DFT results

With r2SCAN meta-GGA, we obtain for Tl2AlGe4BO12 (I-4, No. 82) a cell volume per atom of 15.0 Å³ per atom.
With r2SCAN meta-GGA, we obtain for Ra2GeO4 (Pnma, No. 62) a cell volume per atom of 18.1 Å³ per atom.
Experiment gives Cu2WO4 (P1) a volume of 12.58 Å³/atom (diffraction). Calculations on Cu2WO4 (I41/amd) with r2SCAN meta-GGA yield a cell volume per atom of 15.0 Å³ per atom.
With vdW-DF3-opt2, we obtain for NbTeS4 (P21/c, No. 14) a cell volume per atom of 23.1 Å³ per atom.
Measurements on In3S4 (Fd-3m) find a volume of 22.02 Å³/atom (diffraction). Calculations on In3S4 (R-3m, No. 166) with r2SCAN meta-GGA yield a cell volume per atom of 23.0 Å³ per atom.
Calculations on Cu3TaSe2S2 (Cmm2) with r2SCAN meta-GGA yield a cell volume per atom of 21.7 Å³ per atom.
With r2SCAN meta-GGA, we obtain for Y2Zr3Ru2 (C2/c) a cell volume per atom of 23.2 Å³ per atom.
With HSE06 hybrid DFT, we obtain for YTiRuO6 (C2/m, No. 12) a cell volume per atom of 12.1 Å³ per atom.